DFT results

When unstrained LuBi2O4Cl (P4/mmm) is measured, the volume is 16.18 Å³/atom (diffraction). With PBEsol+D3, we obtain for LuBi<sub>2</sub>O<sub>4</sub>Cl [No. 123] (-1.5% isotropic strain within the (001) plane) a cell volume per atom of 15.4 Å³/atom.

As measured, CuNbO3 (C2/m) has a volume of 13.54 Å³/atom (diffraction). Calculations on copper niobium oxide (CuNbO<sub>3</sub>) [No. 167] with GGA-PBE yield a cell volume per atom of 11.3 Å³/atom.

In the lab, GeO2 (P42/mnm) shows a volume of 9.20 Å³/atom (diffraction). Calculations on alpha-PbO2-type germania with rigid-ion Morse (force field) yield a cell volume per atom of 9.3 Å³/atom.

With EAM (force field), we obtain for the Fe-Co-Ni compound Fe<sub>6</sub>Co<sub>5</sub>Ni [No. 65] a cell volume per atom of 11.4 Å³/atom.

With GGA-PBEsol, we obtain for lead scandium niobate [No. 25] a cell volume per atom of 13.6 Å³/atom.

Calculations on SnGe [F-43m] (-1% uniaxial strain along [111]) with GFN1-xTB (tight binding) yield a cell volume per atom of 28.2 Å³/atom.

Calculations on sodium molybdenum iodide (Na<sub>3</sub>MoI<sub>6</sub>) [No. 225] (at a pressure of 15 GPa) with GGA-PBEsol yield a cell volume per atom of 26.8 Å³/atom.

Calculations on HfTi2Mo3N6 [P3m1] with GGA-PBEsol yield a cell volume per atom of 10.0 Å³/atom.

Calculations on calcium magnesium fluoride (CaMgF<sub>4</sub>) [No. 65] with GGA-PBE yield a cell volume per atom of 13.8 Å³/atom.

When HfSi (Pnma) is measured, the volume is 16.97 Å³/atom (diffraction). Calculations on hafnium monosilicide [No. 225] with MACE-MPA-0 (machine-learned potential) yield a cell volume per atom of 19.0 Å³/atom.

Experiment gives Sc (P63/mmc) a volume of 24.81 Å³/atom (diffraction). Calculations on scandium [No. 229] with GGA-PBE yield a cell volume per atom of 24.9 Å³/atom.

Calculations on the Co-Pt-Pd-Zn compound CoPtPdZn [No. 25] (+2% isotropic strain within the (100) plane) with GGA-PBE yield a cell volume per atom of 14.4 Å³/atom.

With GGA-PBEsol, we obtain for vanadium molybdenum silicide (VMo<sub>4</sub>Si<sub>10</sub>) [No. 139] (at a pressure of 2.5 GPa) a cell volume per atom of 13.0 Å³/atom.

Calculations on CdInAlO4 [R3m] (-2% uniaxial strain along [11-20]) with GGA-PBEsol yield a cell volume per atom of 12.2 Å³/atom.

Calculations on lithium manganese oxide (LiMn<sub>2</sub>O<sub>3</sub>) [No. 15] with GGA-PBEsol (remark: not the ground state) yield a cell volume per atom of 9.3 Å³/atom.

With r²SCAN, we obtain for ruthenium arsenide [No. 62] a cell volume per atom of 15.2 Å³/atom.

With GGA-PBE, we obtain for calcium gold arsenide (Ca<sub>2</sub>AuAs) [No. 225] (-3% isotropic strain within the (110) plane) a cell volume per atom of 23.2 Å³/atom.

With DFT-LDA, we obtain for MgGeO2 [P4/nmm] a cell volume per atom of 12.7 Å³/atom.

In experiments on PtHf (Pm-3m), the volume is 16.85 Å³/atom (diffraction). Calculations on the Pt-Hf compound PtHf [No. 123] with GGA-PBEsol yield a cell volume per atom of 17.6 Å³/atom.

Experimentally, ZrRh (Pm-3m) has a volume of 17.24 Å³/atom (diffraction). Calculations on the Zr-Rh compound ZrRh [No. 221] with GGA-PBE yield a cell volume per atom of 17.9 Å³/atom.

Measurements on CuSbS2 (Pnma) find a volume of 20.69 Å³/atom (diffraction). Calculations on CuSbS2 [R3m] with SevenNet-0 (machine-learned potential) yield a cell volume per atom of 23.2 Å³/atom.

Calculations on In4SeS3 [Pm] with GGA-PBEsol yield a cell volume per atom of 23.6 Å³/atom.

With GGA-PBE, we obtain for cesium indium niobium bromide (Cs<sub>4</sub>InNbBr<sub>12</sub>) [No. 166] (uniaxial strain ∥ [11-20]: +0.8%) a cell volume per atom of 40.4 Å³/atom.

As measured, unstrained SiSe2 (Ibam) has a volume of 28.25 Å³/atom (diffraction). With DFT-LDA, we obtain for orthorhombic silicon diselenide (+1% isotropic strain within the (100) plane) a cell volume per atom of 26.7 Å³/atom.